Computed values

Nb<sub>9</sub>Bi (space group P4/mmm, No. 123) was studied in r²SCAN, where its average volume per atom equals 18.7 Å³ per atom. BaSr<sub>2</sub>Ta<sub>2</sub>Si<sub>2</sub>N<sub>8</sub> (space group Pca2<sub>1</sub>, No. 29) was studied in r²SCAN, where its average volume per atom equals 16.2 Å³ per atom. Within r²SCAN, Nb2MoBe2C4 (space group R-3m) is found to have an average volume per atom of 9.6 Å³ per atom. Ta3WNi4B4 (space group Pm) was studied in r²SCAN, where its average volume per atom equals 10.7 Å³ per atom. Within HSE, NaCu<sub>2</sub>SiS<sub>2</sub>F<sub>3</sub> (space group P2, No. 3) is found to have an average volume per atom of 18.6 Å³ per atom. K3BaYZrSb4 (space group P1) was studied in r²SCAN, where its average volume per atom equals 41.6 Å³ per atom. NiPtP4 (space group P21/c) was studied in r²SCAN, where its average volume per atom equals 14.6 Å³ per atom. Within r²SCAN, PbGdFeTiO<sub>6</sub> (space group P2<sub>1</sub>, No. 4) is found to have an average volume per atom of 11.9 Å³ per atom. MgBeMn<sub>2</sub>Ga<sub>4</sub>Mo<sub>3</sub>O<sub>16</sub> (space group P6<sub>3</sub>mc, No. 186) was studied in HSE, where its average volume per atom equals 10.6 Å³ per atom. ScBO3 (space group C2/c) was studied in r²SCAN, where its average volume per atom equals 9.5 Å³ per atom. In experiments on ScBO3 (R-3c), the volume is 9.93 Å³/atom (diffraction). Within r²SCAN, NaNb<sub>2</sub>CN<sub>2</sub> (space group P6<sub>3</sub>/mmc, No. 194) is found to have an average volume per atom of 11.8 Å³ per atom. Within r²SCAN, BiAsO (space group P2<sub>1</sub>/m, No. 11) is found to have an average volume per atom of 20.5 Å³ per atom. K<sub>2</sub>HgZn<sub>2</sub>GeTe<sub>6</sub> (space group C2/c, No. 15) was studied in r²SCAN, where its average volume per atom equals 34.8 Å³ per atom. Within r²SCAN, ScNb<sub>3</sub>O<sub>6</sub> (space group R32, No. 155) is found to have an average volume per atom of 12.0 Å³ per atom. NaMgBr<sub>3</sub> (space group Pnma, No. 62) was studied in r²SCAN, where its average volume per atom equals 25.9 Å³ per atom. Within GGA-PBEsol, perovskite LiNiH<sub>3</sub> is found to have an average volume per atom of 6.6 Å³ per atom. Within r²SCAN+rVV10, Ge<sub>2</sub>Te<sub>3</sub> (space group R-3m, No. 166) is found to have an average volume per atom of 27.6 Å³ per atom. Within r²SCAN, TiCu<sub>2</sub>H<sub>3</sub> (space group P4/nmm, No. 129) is found to have an average volume per atom of 8.0 Å³ per atom. Within r²SCAN+rVV10, In3GaBi4 (space group P-43m) is found to have an average volume per atom of 32.4 Å³ per atom. Within r²SCAN, TiMo6S8 (space group P1) is found to have an average volume per atom of 17.9 Å³ per atom. Within r²SCAN, Si<sub>2</sub>P<sub>2</sub>S (space group Imm2, No. 44) is found to have an average volume per atom of 20.4 Å³ per atom. Within r²SCAN, Hf<sub>4</sub>N<sub>3</sub> (space group I-43m, No. 217) is found to have an average volume per atom of 13.2 Å³ per atom. Within r²SCAN+U, La<sub>3</sub>Mo<sub>2</sub>O<sub>10</sub> (space group P1, No. 1) is found to have an average volume per atom of 14.4 Å³ per atom. Within r²SCAN, CeHf7O16 (space group P1) is found to have an average volume per atom of 11.9 Å³ per atom. Within r²SCAN, TiNb<sub>2</sub>Al (space group P4<sub>2</sub>/mmc, No. 131) is found to have an average volume per atom of 17.2 Å³ per atom. Within r²SCAN, AuBS<sub>2</sub> (space group I-42d, No. 122) is found to have an average volume per atom of 16.0 Å³ per atom. Within HSE, BaSrInSbO<sub>6</sub> (space group P2<sub>1</sub>, No. 4) is found to have an average volume per atom of 13.8 Å³ per atom. Within HSE06+D3, In2TeS4 (space group I4/m) is found to have an average volume per atom of 24.3 Å³ per atom. MgSc<sub>3</sub>NOF<sub>12</sub> (space group R3m, No. 160) was studied in r²SCAN+rVV10, where its average volume per atom equals 16.8 Å³ per atom. Within r²SCAN, OsB<sub>4</sub> (space group P4<sub>2</sub>/nmc, No. 137) is found to have an average volume per atom of 7.9 Å³ per atom. Within r²SCAN, Cr4Al (space group R-3m) is found to have an average volume per atom of 13.2 Å³ per atom. Within r²SCAN, CdTe<sub>2</sub> (space group Pa-3, No. 205) is found to have an average volume per atom of 31.4 Å³ per atom.